Computed values

formula, symmetry, system, theory, remark, result, measured
MnS, Cmc21, -, PBEsol, -, volume 19.3 Å³ per atom, MnS (F-43m): volume = 21.95 Å³/atom (diffraction)
In3AlSb4, Pm, -, HISS, -, calculated minimum direct energy gap 1.157 eV, -
zinc-blende CdTe, F-43m, +0.8% uniaxial strain along [110], HSE06, -, calculated band gap 1.47 eV, unstrained CdTe (F-43m): band gap = 1.56 eV (bulk)
SrY₂Se₄, Fd-3m, -, WC, doubtful: it includes the strain energy of another functional's geometry, formation energy per atom -1.97 eV/atom, -
TiIn, Pmma, -, vdW-DF-C09, -, Fermi velocity averaged over the Fermi surface 2.278 10⁵ m/s, -
MoPt₂Cu, Pmmm, -, mBEEF, -, formation energy per atom -0.28 eV/atom, -
Pt5Ag, Cmmm, -, EAM (force field), -, volume 15.1 Å³ per atom, -
ordered Cd₀.₂Zn₀.₈Te₀.₈S₀.₂, I-4, -, PBEsol, -, CBM effective mass 0.09 m0, -
CaYB₂O₆, R-3, -, HISS, -, calculated band gap 0.00 eV, -
Al₅N₂As₃, R3m, lattice fixed to that of Al₅N₂P₃, PET-MAD-S 1.6 (machine-learned potential), -, min. optical phonon freq. at Γ (imag. as negative) 45.77 cm⁻¹, -
HfTaNi₄Si₄, Cmmm, -, LDA, -, "near-Fermi-level density of states (DOS, window half-width ≈ 0.4 eV) 0.548 states/eV per atom", -
TiRhCu, C2/c, -, HSE06, without LO-TO splitting, highest phonon wavenumber at q = 0 (without LO–TO splitting) 282 cm⁻¹, -
Cd₆S₂Te₃Se, P1, -, r2SCAN, -, volume 30.6 Å³ per atom, -
hexagonal close-packed Ru, -, +2% axial strain in the [1-100] direction, PET-MAD-S 1.6 (machine-learned potential), -, volume 13.7 Å³ per atom, unstrained Ru (P63/mmc): volume = 13.55 Å³/atom (diffraction)
BaZnGe, P6₃/mmc, -, PBEsol, -, ρ × λ parallel to the c axis 103.9 10⁻¹⁶ Ω m², -
MgAg₂GeS₄, I-42m, -, LDA, without LO-TO splitting, highest phonon wavenumber at q = 0 (without LO–TO splitting) 369 cm⁻¹, -
YNi₂Si₂, I4/mmm, +1% isotropic strain within the (110) plane, r2SCAN, -, volume 15.0 Å³ per atom, unstrained YNi2Si2 (I4/mmm): volume = 14.97 Å³/atom (diffraction)
Cu3BiS4, I-42m, -, PET-MAD-S 1.6 (machine-learned potential), -, formation energy per atom -0.30 eV/atom, -
VTiSi₂C₄, P3m1, -, HSE06, -, min. optical phonon freq. at Γ (imag. as negative) 105.1 cm⁻¹, -
K₂InI₅, C2, -, r2SCAN, -, CBM effective mass 0.56 m0, -
PdCd, Pm-3m, lattice fixed to that of PdIn, optB88-vdW, -, calculated band gap 0.00 eV, -
Al6As5Sb, C222, at 3 GPa, r2SCAN, -, a-axis length 5.691 angstrom; unit-cell parameter b 17.04 angstrom; lattice parameter c 5.690 angstrom; mass density 3.962 g/cc; mean NN distance 2.447 angstrom; shortest As–neighbor distance in the first coordination shell 2.432 angstrom, -
HfW₂C₂, Immm, lattice fixed to that of TiW₂C₂, PBEsol, without LO-TO splitting, highest phonon wavenumber at q = 0 (without LO–TO splitting) 768 cm⁻¹, -
CaInSe2, P4/mmm, -, r2SCAN, -, B_0 54 GPa, -
ordered Mo₀.₂₅W₀.₇₅S₃, P4, -, r2SCAN+D3(BJ), -, CBM effective mass 0.41 m0, -
ScAuAg, I4mm, -, HSE06, -, min. optical phonon freq. at Γ (imag. as negative) 110.5 cm⁻¹, -
Ba₂Er₂O₅, C2/m, +2.25% isotropic strain within the (010) plane, HSE06, -, maximum atom-resolved spin moment 2.961 Bohr magnetons, -
InBiTe₂, C2/m, -, MACE-MPA-0 (machine-learned potential), -, elastic-constant Debye temperature T_D 103.9 K, -
CoN, F-43m, -1.5% axial strain in the [110] direction, LDA, -, min. optical phonon freq. at Γ (imag. as negative) 661.8 cm⁻¹, -
Pt₄Sn, I4/m, -, HSE06, -, formation energy per atom -0.35 eV/atom, -
B₄As₃P, Cm, -, r2SCAN, -, avg. distance from P to its 4 NNs 1.997 angstrom; avg. distance from As to its 4 NNs 2.061 angstrom, -
RbK2OCl, P4/mbm, -, RS-DDH, -, optical absorption threshold at 10 per micron 6.115 eV; spectral reflectance at 589 nm 4.942 %; real part of the complex refractive index at 589 nm 1.572; k at 589 nm 0.000; real part of the complex refractive index at 193 nm 1.718; k at 193 nm 0.272, -